## TiPBr (P-6m2), -0.75% biaxial strain in the (0001) plane
rVV10 results
strain energy: 1.147 meV atom⁻¹
⟨σ∥⟩ (tension positive): -1.082 GPa

## Cd₆Se₃TeS₂ (P2)
Stillinger-Weber (force field) results
compression modulus: 56 GPa

## HInO₂ (Pmn2₁), [001] axis strained uniaxially by -1.5%
PET-OMat-S (machine-learned potential) results
strain energy: 1.183 meV atom⁻¹
uniaxial stress σ (positive in tension): -2.317 GPa

## Ti₂WHfO₈ (Pm)
DFT (PBEsol) results
average volume per atom: 11 A^3/atom

## PbGe₄ (I4̄m2)
MACE-MPA-0 (machine-learned potential) results
ΔHf: 0.1 eV/atom

## B1 magnesium telluride, [111] axis strained uniaxially by -1%
HSE06@PBE results
calculated energy gap: 1.0 eV
experimental value: unstrained MgTe (F-43m): band gap 3.6 eV

## Ga₈P₃NAs₄ (R3m)
MACE-MPA-0 (machine-learned potential) results
average volume per atom: 21 A^3/atom

## MnPbTe₂ (C2/m)
DFT (PBE) results
calculated energy gap: 0.0 eV

## V₂Na₄O₇ (C2/m)
DFT (r2SCAN) results
largest single-site spin moment (m_max): 0.000 μ_B

## CuAg (P4/mmm)
DFT (PBEsol) results
θD from the mean sound velocity: 295.1 K

## Si₄C₃Ge (P6₃mc), [0001] axis strained uniaxially by -4.5%
SCAN results
average volume per atom: 12 A^3/atom

## TiHfSn₂O₆ (Amm2), [001] axis strained uniaxially by -2.4%
DFT (PBEsol) results
direction-averaged hole mass mh (harmonic mean): 0.462 m_0
strain energy: 3.247 meV atom⁻¹
uniaxial stress σ (positive in tension): -3.069 GPa

## In₂ScYN₄ (Pmmm), [001] axis strained uniaxially by +2%
DFT (PBEsol) results
lowest q = 0 optical phonon frequency ν_opt (minus sign if imaginary): 104.6 cm⁻¹

## CuCo (R3̄m)
DFT (PBE) results
near-Fermi-level density of states (DOS, window half-width ≈ 0.2 eV): 0.920 states/eV per atom
mean Fermi velocity ⟨vF⟩: 3.579 10⁵ m/s
electron spin polarization in an energy window around EF: -62.85 %
largest single-site spin moment (m_max): 1.582 μ_B

## MoRe₂O₉ (P4/mmm), +4.5% (110) biaxial strain
PET-OMat-S (machine-learned potential) results
average volume per atom: 15 A^3/atom

## RbCu4Te3 (P4/mmm), +1.5% biaxial strain in the (001) plane
DFT (r2SCAN) results
cell parameter a: 4.254 Å
c-axis length: 10.70 Å
volumetric mass density: 6.198 g/cm^3
nearest-neighbor distance averaged over all atoms: 2.745 Å
minimum first-shell coordination distance d_min of Cu: 2.588 Å
d_max from Cu to its first coordination shell: 3.008 Å

## VCoCa₂O₆ (P4/mmm)
DFT (PBEsol) results
net magnetization: 0.2 μB per atom

## Ni₂PClBr₂, 2D sheet, uniaxial strain εyy = +3%, y in-plane and ⊥ shortest lattice vector
MACE-MPA-0 (machine-learned potential) results
strain energy: 1.964 meV atom⁻¹
uniaxial membrane stress (negative in compression): 0.745 N/m

## MoCuLi₂NaSe₄ (P4̄2m)
rVV10 results
remark: not the ground state
net magnetization: 0.2 μB per atom

## GeSi4C4Sn (P3m1), +2% biaxial strain in the (10-10) plane, other dimensions held
DFT-LDA results
calculated energy gap: 0.0 eV

## Al₂ScLaO₆ (I4̄2m)
DFT (PBE) results
calculated minimum direct band gap: 3.058 eV

## Cd₅ZnP₂BiAs (Amm2), +3% (001) biaxial strain
DFT (PBEsol) results
near-Fermi-level density of states (DOS, window half-width ≈ 0.2 eV): 0.125 states/eV per atom
strain energy: 7.751 meV atom⁻¹
⟨σ∥⟩ (tension positive): 1.753 GPa

## pre-perovskite PbTiO3 (I4/m), +2% biaxial strain in the (001) plane
DFT (PBEsol) results
strain along the (001) plane normal: -0.980 %

## AlSc₂N₃ (I4/mmm)
PET-OMat-S+D3(BJ) (machine-learned potential) results
average volume per atom: 10 A^3/atom

## Si5C3 (Pm), at 3 GPa
SCAN results
near-Fermi-level density of states (DOS, window half-width ≈ 0.2 eV): 0.220 states/eV per atom

## PtNi3GeSi3 (Pm), -1.2% biaxial strain in the (001) plane
DFT (PBE) results
average volume per atom: 13 A^3/atom

## BiTaSe4 (Cmmm)
DFT (PBE) results
near-Fermi-level density of states (DOS, window half-width ≈ 0.2 eV): 0.219 states/eV per atom

## B2 NiSi (Pm-3m)
DFT (PBE) results
average volume per atom: 11 A^3/atom
experimental value: NiSi (Pnma): volume 12.09 Å³/atom (diffraction)

## YGd₂O₂ (I4/mmm)
MACE-MPA-0 (machine-learned potential) results
remark: without LO-TO splitting
maximum zone-center phonon frequency (no LO-TO splitting): 473 cm⁻¹

## Al₃YB₂N₆ (P3m1)
DFT (PBE) results
calculated energy gap: 1.9 eV

## AlVScAs (Pm), sheared by +1.12% between the [100] and [010] axes
DFT (PBEsol) results
nearest-neighbor distance averaged over all atoms: 2.557 Å
minimum first-shell coordination distance d_min of V: 2.620 Å
d_max from V to its first coordination shell: 2.907 Å

## silicon pyrophosphate (SiP₂O₇) (P6₃/m)
MACE-MPA-0 (machine-learned potential) results
ΔHf: -2.5 eV/atom